[DFT-PBEsol] La2CoPtO6 [P21/c], spins alternating (001) planes: net magnetic moment = 0.00 μB per atom
[SCAN] D023 MnPd3 [I4/mmm], +2% biaxial strain in the (100) plane: net magnetic moment = 1.27 μB per atom
[DFT-HSE06] Ta3RhFe2Al3 [P-62m], same cell size and shape as Hf3RhFe2Al3: net magnetic moment = 0.46 μB per atom
[DFT (LDA)] Rb2CuMnCl6 [P-3m1]: net magnetic moment = 0.40 μB per atom
[LDA (VWN)] Mn2PtPdNi2 [P4/mmm], 6 GPa: net magnetic moment = 1.38 μB per atom
[BEEF-vdW] MnPSe4 [C2/m]: net magnetic moment = 0.37 μB per atom
[HISS] NbVO4 [Pmn2_1]: net magnetic moment = 0.33 μB per atom
[DFT-PBEsol] GdCo5 [P6/mmm] (remark: not the ground state): net magnetic moment = 2.30 μB per atom [lab value: saturation moment per atom 0.267 μB (CaCu5 type)]
[DFT (LDA)] Fe2CoGe [F-43m]: net magnetic moment = 1.19 μB per atom [lab value: saturation moment per atom 1.35 μB (polycrystal, 5 K, SQUID magnetometry at 5 T)]
[DFT-PBEsol] Mn5Pt4Au [P4/mmm], antiferromagnetic order between adjacent (100) planes: net magnetic moment = 0.00 μB per atom
[PBEsol+SOC] IrAl2BiO8 [Cmmm]: net magnetic moment = 0.01 μB per atom
[r²SCAN+D3(BJ)-ATM] MgVO3 [R-3], FM: net magnetic moment = 0.20 μB per atom
[DFT-r2SCAN] L10 FePt, +1.5% [110]/[001] shear strain: net magnetic moment = 1.76 μB per atom [lab value: unstrained FePt (P4/mmm): net moment 1.7 μB/atom]
[HSE12s] Ni5Ag3 [Cmmm], same cell size and shape as Ni5Cu3: net magnetic moment = 0.63 μB per atom
[rev-vdW-DF2] UPt2In [I4/mmm], (001) plane strained biaxially by +3%: net magnetic moment = 0.00 μB per atom
[DFT-r2SCAN] Mn2Fe5Pt3 [P2/m], same cell size and shape as Mn2Fe5Ni3 (remark: doubtful): net magnetic moment = 0.88 μB per atom
[optB86b-vdW] CrFe2Co [I-4m2], same cell size and shape as CrFe2Rh (remark: doubtful): net magnetic moment = 0.82 μB per atom
[SOGGA] Y3CoGaS7 [P6_3], FM: net magnetic moment = 0.15 μB per atom
[vdW-DF2] Ta2VFe3 [R-3m], (0001) plane strained biaxially by +1.5%: net magnetic moment = 0.40 μB per atom
[HLE17] VFeIrNi [Pmmm], (001) plane strained biaxially by -1% (remark: doubtful): net magnetic moment = 0.31 μB per atom
[DFT-PBEsol] ZrMn4In [F-43m], uudd state: net magnetic moment = 0.00 μB per atom
[GAM] NpH3 [P-3m1], (0001) plane strained biaxially by +1.2%: net magnetic moment = 0.00 μB per atom
[DFT-r2SCAN] La2CoPtC [P4/mmm], same cell size and shape as La2CoAuC: net magnetic moment = 0.00 μB per atom
[DFT-PBEsol] Hf2FeIr2NiAl2 [P-4m2]: net magnetic moment = 0.02 μB per atom